SmCuGa3 (I4mm): theory against experiment

Volume: calculated: r2SCAN 17.98 Å³/atom | experiment: 18.13 Å³/atom (293 K, diffraction)